{"formula": "Y4Pd3Ag", "sg": "Pmm2, no. 25", "xc": "r2SCAN", "bulk modulus B [GPa]": 83}
{"formula": "Na2MgGeS4", "sg": "I-4, no. 82", "xc": "r2SCAN", "number of 4s electrons per germanium atom in filled states": 1.2, "DOS-weighted average of E − E_VBM over occupied Ge 4s states [eV]": -9.39, "number of 4p electrons per germanium atom in filled states": 2.2, "number of 3p electrons per sulfur atom in filled states": 5.0, "DOS-weighted average of E − E_VBM over occupied S 3p states [eV]": -1.36}
{"formula": "CaMgPb", "sg": "Pnma, no. 62", "xc": "r2SCAN", "number of 6s electrons per lead atom in filled states": 1.8, "occupied Pb 6s band centre relative to E_F [eV]": -9.12, "number of 6p electrons per lead atom in filled states": 4.5, "occupied Pb 6p band centre relative to E_F [eV]": -2.20}
{"formula": "PdGa2Br8", "sg": "C2/m, no. 12", "xc": "r²SCAN with spin–orbit coupling", "hole-band spin splitting [meV]": 0.00, "linear spin-splitting coefficient for holes [eV Å]": 0.00, "conduction-band spin splitting Δ_c [meV]": 0.00, "conduction-band spin-splitting coefficient α [eV Å]": 0.00}
{"formula": "Ni5RuZn6", "sg": "Cmmm, no. 65", "xc": "r2SCAN", "R at λ = 450 nm [%]": 50, "R at λ = 550 nm [%]": 58, "R at λ = 633 nm [%]": 59, "R at λ = 650 nm [%]": 59}
{"formula": "BaAuAl3", "sg": "Cmcm, no. 63", "xc": "r2SCAN", "number of 5p electrons per barium atom in filled states": 5.9, "occupied Ba 5p band centre relative to E_F [eV]": -13.29, "number of 5d electrons per gold atom in filled states": 9.6, "occupied Au 5d band centre relative to E_F [eV]": -5.22, "number of 3p electrons per aluminum atom in filled states": 2.4, "occupied Al 3p band centre relative to E_F [eV]": -2.84}
{"formula": "GdYS3", "sg": "Pnma", "xc": "r²SCAN shifted to the HSE06 gap", "calculated absorption onset energy minus bandgap [eV]": 0.51, "direct absorption onset at α = 10 μm⁻¹ [eV]": 3.04, "absorption coefficient at 589 nm from direct transitions [per μm]": 1.1, "photovoltaic efficiency limit of a 0.5 μm film from direct optical transitions [%]": 15.0}
{"formula": "Mg4Rh5Ga", "sg": "P4/mmm, no. 123", "xc": "r2SCAN", "plasma energy [eV]": 6.12, "RMS Fermi velocity [×10⁵ m/s]": 7.23, "ρλ [×10⁻¹⁶ Ω m²]": 9.73, "smallest principal plasma frequency [eV]": 4.95, "plasma frequency along the direction where it is highest [eV]": 6.63, "product of bulk resistivity and mean free path (ρ_0λ) along the optimal axis [×10⁻¹⁶ Ω m²]": 8.28}
{"formula": "GdDyCu2O4", "sg": "P-3m1", "xc": "r2SCAN", "net moment μ_net not counting the dysprosium 4f electrons [μB per formula unit]": 0.00}
{"formula": "Y4Ag3In", "sg": "R-3m", "xc": "r2SCAN", "small-sphere absorption in water over the 400–700 nm range [μm²/μm³]": 22, "small-sphere absorption in water over the 700–1350 nm range [μm²/μm³]": 9.5}
{"formula": "LiBe2AlSe4", "sg": "I-42m, no. 121", "xc": "r2SCAN", "energy above hull (E_hull) [meV/atom]": 48, "atomization energy per atom [eV/atom]": 3.91, "theoretical density [g/cm3]": 3.86}
{"formula": "KBi(SO4)Cl2", "sg": "P212121", "xc": "r2SCAN", "average volume per atom [Å³ per atom]": 19.9, "observed": "volume = 19.92 Å³/atom (293 K, diffraction)"}
{"formula": "CoZn4", "sg": "I4/mmm, no. 139", "xc": "r2SCAN", "width of the hyperbolic frequency range [eV]": 0.00, "average interband ε₂ between 800 and 2500 nm": 45}
{"formula": "La2Ni2Zn", "sg": "Cmmm, no. 65", "xc": "r2SCAN", "width of the hyperbolic frequency range [eV]": 0.00, "average interband ε₂ between 800 and 2500 nm": 42}
{"formula": "C7H13N3O5", "sg": "P2_1, no. 4", "xc": "r²SCAN+rVV10", "number of 2p electrons per carbon atom in filled states": 2.6, "DOS-weighted average of E − E_VBM over occupied C 2p states [eV]": -5.28, "number of 1s electrons per hydrogen atom in filled states": 0.6, "DOS-weighted average of E − E_VBM over occupied H 1s states [eV]": -5.24, "number of 2p electrons per oxygen atom in filled states": 4.7, "DOS-weighted average of E − E_VBM over occupied O 2p states [eV]": -3.55}
{"formula": "SrGaAlSe4", "sg": "P4/nbm, no. 125", "xc": "r²SCAN+rVV10", "effective mass of conduction electrons within the a–b plane [m0]": 0.47, "electron effective mass along c [m0]": 0.21}
{"formula": "K3AsS4", "sg": "Pnma, no. 62", "xc": "r²SCAN+rVV10", "electron DOS effective mass [m0]": 1.1, "electron effective density of states (Nc) at 300 K [cm^-3]": 3e+19, "energy separation to the next conduction band [eV]": 0.11, "m_h* [m0]": 2.6, "m_h* (DOS) [m0]": 2.3, "N_v at 300 K [cm^-3]": 8.8e+19}
{"formula": "Cs6AuH3Br2", "sg": "C2/m, no. 12", "xc": "r²SCAN+rVV10", "distance between the nearest cesium and hydrogen atoms [Å]": 3.21, "distance between the nearest cesium and gold atoms [Å]": 3.55, "distance between the nearest cesium and bromine atoms [Å]": 3.55}
{"formula": "FePd3", "sg": "R-3m", "xc": "r2SCAN", "number of 3d electrons per iron atom in filled states": 6.5, "occupied Fe 3d band centre relative to E_F [eV]": -3.47, "number of 4d electrons per palladium atom in filled states": 9.3, "occupied Pd 4d band centre relative to E_F [eV]": -2.79}
{"formula": "Pd4PtBi2", "sg": "C2/m", "xc": "r2SCAN", "bulk modulus B [GPa]": 128}
{"formula": "K4AgNp3O12", "sg": "Im-3m, no. 229", "xc": "r²SCAN+U", "mean Bader charge on potassium atoms [e]": 0.87, "mean Bader charge on silver atoms [e]": 0.98, "mean Bader charge on neptunium atoms [e]": 2.82, "mean Bader charge on oxygen atoms [e]": -1.08}
{"formula": "CaHfZnSb3", "sg": "P2_1/m, no. 11", "xc": "r²SCAN+rVV10", "distance between the nearest zinc and antimony atoms [Å]": 2.66, "distance between the nearest hafnium and antimony atoms [Å]": 2.87, "distance between the nearest calcium and antimony atoms [Å]": 3.22}
{"formula": "Ag2AlSn", "sg": "P4/mmm", "xc": "r2SCAN", "plasma energy [eV]": 7.24, "RMS Fermi velocity [×10⁵ m/s]": 11.5, "ρλ [×10⁻¹⁶ Ω m²]": 11.6, "smallest principal plasma frequency [eV]": 5.82, "plasma frequency along the direction where it is highest [eV]": 7.85, "product of bulk resistivity and mean free path (ρ_0λ) along the optimal axis [×10⁻¹⁶ Ω m²]": 10.3}
{"formula": "Sc3Pd2Pt", "sg": "P-3m1, no. 164", "xc": "r2SCAN", "density of states at the Fermi level with spin-orbit coupling [per eV per atom]": 0.61}